First-principles data

Within PBEsol+DMFT at 600 K with a fixed double counting, orthorhombic CoTe2 in Pnnm (double counting: fixed, kelvin: 600) is found to have a magnetic-ion PDOS normalized to the total DOS at the poorer DMFT gap edge (0 when the gap is absent or determined by a wide band) of 0.0 %.
Within DFT (r2SCAN), Ni3CoGe3Sb in Pm (spin-paired calculation) is found to have a modulus of rigidity of 59 GPa and a Young's modulus of 156 GPa.
Within r2SCAN+U, Fe5O12P2 in P-1 is found to have a ΔE_f of -1.94 eV atom⁻¹.
YFe2H4 in I41/a was studied in DFT (r2SCAN), where its volume equals 8.9 Å3/atom.
KCu3O4 in P4/mmm was studied in a study of an altermagnet's splitting in HSE06 (with r2SCAN's k-mesh correction), where its average altermagnetic splitting ⟨ΔE⟩ from HSE06 equals 0.090 eV.
Experiment gives BaClF (P4/nmm) a density of 4.51 g/cm³ (tetragonal, 291 K). matlockite-type barium chlorofluoride in P4/nmm was studied in PBE0, where its calculated minimum direct energy gap equals 7.59 eV, its ρ_calc equals 4.50 g cm⁻³ and its decomposition energy (negative if stable) equals -41 meV atom⁻¹.
In experiments on TiTe (P63/mmc), the volume is 20.34 Å³/atom (diffraction). NiAs-type titanium(II) telluride in P6_3/mmc was studied in DFT (r2SCAN), where its volume equals 21.4 Å3/atom.
Ag7O8 in Fm-3m was studied in DFT (r2SCAN), where its ρ_calc equals 6.10 g cm⁻³, its atomisation energy per atom equals 2.95 eV atom⁻¹ and its total DOS at the Fermi energy equals 0.498 per eV per atom.
RhAsTe in Pca2_1 was studied in r2SCAN+rVV10, where its net spin moment equals 0.00 μ_B/atom.
Ni6RbO11 in P31m was studied in r2SCAN+rVV10, where its ρ_calc equals 4.62 g cm⁻³ and its atomisation energy per atom equals 4.47 eV atom⁻¹.
MoSi2-type Pd2Hf was studied in DFT (r2SCAN), where its calculated electronic band gap equals 0.00 eV.
Within r2SCAN+U, Rb3CrTeF5 in C2/m is found to have a ΔE_f of -2.63 eV atom⁻¹.